First-principles data

[PBEsol+DMFT] TaMoN [P4/nmm]: max. long-lived d moment (PM state) = 0.084 Bohr magnetons, largest unscreened (instantaneous) d-shell local moment = 1.709 Bohr magnetons, QP mass enhancement = 1.051
[PBEsol] tetragonal Al₂Ga₂B₃P₇ [I-4m2, tetragonal] (remark: doubtful): static dielectric constant κ = 12
[r2SCAN] W2Re [Cmmm]: electronic density of states near the Fermi level (within about 0.2 eV) = 0.675 states/eV per atom
[HISS] tetragonal Al₃BN₂P₂ [P-4m2, tetragonal], +0.8% equibiaxial strain in (001): average volume per atom = 13 Å3/atom
[AM05] orthorhombic Ga₂InSb₃ [Imm2, orthorhombic]: lowest ω_opt(Γ) (< 0 if imaginary) = 47.10 cm^-1
[r2SCAN] rhombohedral TaZrC [R3m, rhombohedral], with the lattice vectors of TiTaC (remark: without LO-TO splitting): highest phonon wavenumber at q = 0 (without LO–TO splitting) = 712 cm^-1
[r2SCAN] tetragonal Pb₂Mg₄BaSi [P4/mmm, tetragonal] (remark: without LO-TO splitting): highest phonon wavenumber at q = 0 (without LO–TO splitting) = 272 cm^-1
[r2SCAN] tetragonal PtCuCaSi₂ [I-4m2, tetragonal], +1.2% equibiaxial strain in (001): lowest ω_opt(Γ) (< 0 if imaginary) = 84.22 cm^-1
[PBEsol] hexagonal CuSe₂ [P6₃/mmc, hexagonal]: average volume per atom = 20 Å3/atom [measured: CuSe2 (Pnnm): volume = 19.43 Å³/atom (diffraction)]
[r2SCAN] orthorhombic ZnCu₂SiS₄ [Pmn2₁, orthorhombic], +0.75% equibiaxial strain in (001) (remark: without LO-TO splitting): highest phonon wavenumber at q = 0 (without LO–TO splitting) = 509 cm^-1
[r2SCAN+D4] tetragonal CuNaC₂ [P4/mmm, tetragonal] (remark: doubtful): static dielectric constant κ = 6
[HSEsol] monoclinic Nb₂CaO₆ [C2/m, monoclinic]: m_e* = 1.13 mₑ